Experiment gives CsSbS2 (P21/c) a = 7.715, c = 7.059 Å (structure determination, on the paper's own axes). We ran HSEsol on CsSbS₂ (space group #14) and found that its lattice constant a is 7.569 Å, its lattice parameter b is 9.814 Å, its length of lattice vector c is 7.012 Å and its β is 101.59 deg. Experimentally, NiNb2O6 (Pbcn) has a = 14.022, b = 5.675, c = 5.015 Å (diffraction, on the paper's own axes). When columbite nickel niobate is calculated with HSE06+D3 (remark: D3 may have made this false), the lattice constant a is 13.970 Å, the lattice parameter b is 5.642 Å and the length of lattice vector c is 4.979 Å. Experimentally, AgGaSe2 (I-42d) has a = 5.988, c = 10.884 Å. When chalcopyrite silver gallium selenide is calculated with BEEF-vdW, the lattice constant a is 6.144 Å and the length of lattice vector c is 11.247 Å. Measurements on SrTe (Fm-3m) find a = 6.66 Å (cF8). When NaCl-type strontium telluride is calculated with LAK, the lattice constant a is 6.783 Å. In the lab, LiAlSi2O6 (C2/c) shows a = 5.22, b = 8.395, c = 9.099 Å (monoclinic pyroxene (alpha-spodumene), single crystal, 294 K, I2/a setting, single-crystal X-ray diffraction, on the paper's own axes). We ran B3LYP on α-spodumene (LiAlSi₂O₆) and found that its lattice constant a is 9.596 Å, its lattice parameter b is 8.445 Å, its length of lattice vector c is 5.252 Å and its β is 110.89 deg. Experimentally, TaCo2 (Fd-3m) has a = 6.765 Å (MgCu2 type). When C15 TaCo₂ is calculated with OFR2, the lattice constant a is 6.652 Å. In experiments on CuSe3Br (Pmna), a = 14.363, b = 4.488, c = 7.696 Å (diffraction, on the paper's own axes). When CuSe₃Br (space group #53) is calculated with GGA-PBEsol, the lattice constant a is 14.227 Å, the lattice parameter b is 4.617 Å and the length of lattice vector c is 7.504 Å. Measurements on Sb2Te2Se (R-3m) find a = 4.178, c = 29.896 Å (rhombohedral tetradymite, 300 K, hexagonal setting, powder XRD). When tetradymite-type Sb₂Te₂Se is calculated with HSEsol, the lattice constant a is 4.162 Å and the length of lattice vector c is 29.976 Å. In the lab, Mo3Si (Pm-3n) shows a = 4.888 Å (A15). We ran BLYP on A15 trimolybdenum silicide and found that its lattice constant a is 4.973 Å. In experiments on Sm4GaSbS9 (Aea2), a = 13.64, b = 13.983, c = 14.166 Å (293 K, diffraction, on the paper's own axes). When Sm₄GaSbS₉ (space group #41) is calculated with B3LYP, the lattice constant a is 13.854 Å, the lattice parameter b is 14.410 Å and the length of lattice vector c is 14.646 Å. Experimentally, KYbSiS4 (P21) has a = 6.316, b = 6.557, c = 8.571 Å (single crystal, 298 K, single-crystal X-ray diffraction, on the paper's own axes). We ran GGA-PBE on KYbSiS4 (space group P21) and found that its lattice constant a is 6.483 Å, its lattice parameter b is 6.636 Å, its length of lattice vector c is 8.690 Å and its β is 107.20 deg. When Ba3Sr2Ti5O15 (space group C2/m) is calculated with revPBE, the lattice constant a is 17.014 Å, the lattice parameter b is 5.676 Å, the length of lattice vector c is 6.952 Å and the β is 105.80 deg. As measured, LaPO4 (P21/c) has a = 6.839, b = 7.075, c = 6.508 Å (monazite, P21/n setting, powder XRD, on the paper's own axes). When LaPO4 (space group P21/c) is calculated with r²SCAN, the lattice constant a is 6.505 Å, the lattice parameter b is 7.095 Å, the length of lattice vector c is 8.292 Å and the β is 126.41 deg. When YNiSb (F-43m) is measured, a = 6.312 Å (diffraction). When YNiSb (space group F-43m) is calculated with GGA-PBEsol, the lattice constant a is 6.269 Å. Experiment gives Ag3VO4 (C2/c) a = 10.176, b = 4.978, c = 10.214 Å (single crystal, 100 K, single-crystal X-ray diffraction, on the paper's own axes). We ran GGA-PBE on monoclinic silver orthovanadate and found that its lattice constant a is 10.490 Å, its lattice parameter b is 5.135 Å, its length of lattice vector c is 10.192 Å and its β is 116.42 deg. Experimentally, Fe2CoSi (F-43m) has a = 5.64 Å (polycrystal, 295 K, powder X-ray diffraction). We ran BLYP on XA-type Fe₂CoSi and found that its lattice constant a is 5.683 Å.